compound; space group; case; functional; remark; result; experiment
EuAg5; P6/mmm; -1% biaxial strain in the (0001) plane; DFT (PBE); -; mean atomic volume 22 A^3/atom; unstrained EuAg5 (P6/mmm): volume 21.17 Å³/atom (diffraction)
In2TiMoO6; #123; -; DFT (PBE); -; mean atomic volume 12 A^3/atom; -
WVS3Te; P3m1; on the lattice of WMoS3Te; DFT-LDA; -; magnetic moment per atom 0.0 μB per atom; -
GaAlN2; P3m1; -; GW (G₀W₀@PBE); -; calculated electronic band gap 4.3 eV; -
Si; Ia-3; +2% biaxial strain in the (001) plane; SCC-DFTB (tight binding); without LO-TO splitting; highest-frequency Γ mode without LO–TO splitting 457 1/cm; unstrained Si (diamond, Fd-3m): highest zone-centre phonon 521 cm⁻¹ (Raman scattering)
MoGeSi; #11; +3% uniaxial strain parallel to [100]; DFT (PBEsol); -; calculated electronic band gap 0.0 eV; -
MnIn2TiO6; #187; fixed CoIn2TiO6 cell; DFT (PBEsol); -; "N(E) within ~0.2 eV of E_F 0.304 states/eV per atom; spin polarisation in the vicinity of the Fermi level 2.77 %; maximum atom-resolved spin moment 3.211 Bohr magnetons"; -
Ga2Al3NP4; #8; (100)-plane biaxial strain: -0.5%; DFT (PBEsol); doubtful; orientationally averaged effective hole mass (harmonic average) 0.308 m₀; -
Sr2ZrTiO6; #87; (110)-plane biaxial strain: +3%; DFT (PBE); -; "c lattice constant 8.401 Å; density 4.958 g/cm³; mean nearest-neighbour distance 2.146 Å; shortest bond length from Zr to its first coordination sphere 2.079 Å; distance from zirconium to the furthest atom in its first coordination sphere 2.148 Å; out-of-plane strain ε_⊥ for the (110) orientation -1.620 %"; -
nitinol; #129; (001)-plane biaxial strain: +3%; DFT (PBEsol); -; "unit cell dimension a 3.153 Å; c lattice constant 5.459 Å; density 6.519 g/cm³; mean nearest-neighbour distance 2.498 Å; shortest bond length from Ti to its first coordination sphere 2.498 Å; distance from titanium to the furthest atom in its first coordination sphere 3.153 Å"; unstrained TiNi (phase not stated): density 6.45 g/cm³ (near-equiatomic alloy)
WO3; Pm-3m; -3% uniaxial strain along [110]; DFT (PBEsol); -; "E(ε) − E(0) 9.168 meV atom⁻¹; uniaxial stress (tension positive) -6.918 GPa"; -
HfTiSi2O8; #119; -; SevenNet-0 (machine-learned potential); -; E_form -3.0 eV/atom; -
periclase (magnesium oxide); -; (001)-plane biaxial strain: +1%; CHGNet 0.3.0 (machine-learned potential); -; mean atomic volume 10 A^3/atom; unstrained MgO (Fm-3m): volume 9.33 Å³/atom (298 K, diffraction)
Ge2SeTe; -; two-dimensional (2D) nanosheet; PBE0@PBE; -; calculated electronic band gap 1.7 eV; -
Sr2AsH; #123; (001) in-plane biaxial strain of -3%, no out-of-plane cell relaxation; PET-OMAD-S (machine-learned potential); -; "E(ε) − E(0) 16.25 meV atom⁻¹; mean in-plane normal stress in the tension-positive convention -3.588 GPa"; -
kesterite-type copper zinc silicon selenide; -; -; DFT (PBEsol); -; "unit cell dimension a 5.528 Å; c lattice constant 10.92 Å; density 5.340 g/cm³; mean nearest-neighbour distance 2.352 Å"; Cu2ZnSiSe4 (orthorhombic wurtz-stannite, Pmn21): density 5.25 g/cm³ (calculated from X-ray cell)